DFT results

| Compound | Space group | Case | Functional | Result | experiment |
|---|---|---|---|---|---|
| MgCd6Te7 | Imm2 | neutral Mg interstitial, 28-atom cell | r²SCAN | maximum host-atom displacement 1.977 Å | - |
| CoNi2Te2 | Ibam | (010) surface, 10.4 Å film | r2SCAN+rVV10 | work function Φ 4.44 eV | - |
| akimotoite (MgSiO3) | #148 | Pt_Si, 1 out of 8 | HSE | ΔE_sub 7.38 eV | - |
| chalcopyrite MgSiP2 | #122 | - | DFT-LDA | volume per atom 20.3 Å³/atom | volume = 20.65 Å³/atom (diffraction) |
| Tl2PdFBr3 | #38 | I_Br (site 1 of 2), 1 out of 12 | HSE | calculated E_gap (HOMO-LUMO) 1.619 eV | - |
| YLuO3 | #161 | - | HSE | calculated electronic band gap 6.03 eV | - |
| β-MoB | Cmcm | (100) surface, 6.3 Å film | vdW-DF3-opt2 | work function Φ 4.67 eV | - |
| Ta4PtNi | #124 | (101) facet, 3.9-Å-thick slab | GGA-PBEsol | work function Φ 4.47 eV | - |